{"formula": "Zr4Te3S", "sg": "Pm, no. 6", "xc": "MACE-MPA-0 (machine-learned potential)", "Debye temperature (elastic) [K]": 290.6}
{"formula": "bismuth orthophosphate", "sg": "Cmcm, no. 63", "case": "P = 2 GPa", "experimental value": "BiPO4 (P21/m) at ambient pressure: density = 6.323 g/cm³", "xc": "r²SCAN", "lattice parameter a [Å]": 6.955, "cell length b [Å]": 6.339, "unit cell dimension c [Å]": 7.141, "crystallographic density Dx [g/cm³]": 6.413, "average distance from each atom to its closest neighbor [Å]": 1.679, "d_min(O–first shell) [Å]": 1.532}
{"formula": "TaFe2Ni", "sg": "P4/mmm", "case": "at 2.5 GPa", "xc": "WC", "cell volume per atom [A^3/atom]": 12.0}
{"formula": "cinnabar-type cadmium(II) telluride", "sg": "P3121, no. 152", "case": "+1% uniaxial deformation along [1-100]", "experimental value": "unstrained CdTe (F-43m): highest zone-centre phonon = 141 cm⁻¹ (Raman scattering)", "xc": "PBEsol", "remark": "without LO-TO splitting", "highest-frequency Γ mode without LO–TO splitting [1/cm]": 170}
{"formula": "L12 zirconium trialuminide", "sg": "Pm-3m, no. 221", "case": "P = 6 GPa", "xc": "vdW-DF3-opt1", "lowest zone-center optical phonon frequency (negative if imaginary) [1/cm]": 225.2}
{"formula": "OsSbS", "sg": "P21/c, no. 14", "xc": "r²SCAN", "lowest zone-center optical phonon frequency (negative if imaginary) [1/cm]": 109.5, "average lattice thermal conductivity at 300 K [W/(m K)]": 28.24, "average κL at 300 K (isotopically pure) [W/(m K)]": 29.16}
{"formula": "HgMg3STe3", "sg": "P3m1", "xc": "PBEsol", "C13 [GPa]": 29.73, "C33 [GPa]": 59.87, "C44 [GPa]": 10.99, "νH": 0.361, "longitudinal acoustic velocity (polycrystalline average) [km/s]": 3.493, "vt (polycrystal) [km/s]": 1.628}
{"formula": "SiN2", "sg": "Pa-3", "case": "+2.4% biaxial strain in the (001) plane, other dimensions held", "xc": "PBE0", "theoretical Eg^dir [eV]": 7.863}